DFT results

Pt7Ti [I4/mmm, tetragonal] by EAM (force field) => V/N 15.3 Å3/atom
NbCo3Ge2 [P63/mmc] by SOGGA => V/N 12.2 Å3/atom
CaSrV2O6 [I-42m], at 4 GPa by optB88-vdW => V/N 10.9 Å3/atom
Ir2FeHf3 [P4/mmm, tetragonal], (001) plane strained biaxially by -1.2% by PET-OMat-S (machine-learned potential) => V/N 16.9 Å3/atom
RhCuF6 [P-3, trigonal] by DFT-r2SCAN (remark: doubtful: the run may have ended in a false, metastable or unconverged electronic or spin state) => V/N 11.5 Å3/atom
B2Br3I3 [Pm], at 2 GPa by BLYP+D3(BJ) => V/N 28.3 Å3/atom
gray arsenic, uniaxial strain ∥ [11-20]: +1.5% by HSE06+D3(BJ) => V/N 20.3 Å3/atom [experiment: unstrained As (R-3m): volume = 21.30 Å³/atom (4 K, diffraction)]
Cu4Pt3 [R3m, rhombohedral], (0001) plane strained biaxially by +1% by DFT-PBEsol => V/N 13.3 Å3/atom
FeRuSrO6 [P-31c, trigonal] by DFT-PBEsol (remark: doubtful) => V/N 12.8 Å3/atom
CaAuBi [P63mc] by DFT-PBEsol => V/N 25.5 Å3/atom [experiment: CaAuBi (F-43m): volume = 26.80 Å³/atom (diffraction)]
TaAs [P-62m] by PET-MAD-S 1.6 (machine-learned potential) => V/N 20.1 Å3/atom
SrGe2Sb2 [R-3m] by DFT-r2SCAN => V/N 28.6 Å3/atom
CuTa4W5 [P4/mmm] by DFT-r2SCAN => V/N 16.3 Å3/atom
BiGa2Ag3Se6 [C2/m, monoclinic] by DFT-PBEsol => V/N 21.0 Å3/atom
CFN [Pmmn, orthorhombic] by rVV10 => V/N 16.7 Å3/atom
AcLi2NaP2 [P-3m1, trigonal] by DFT-PBEsol => V/N 19.8 Å3/atom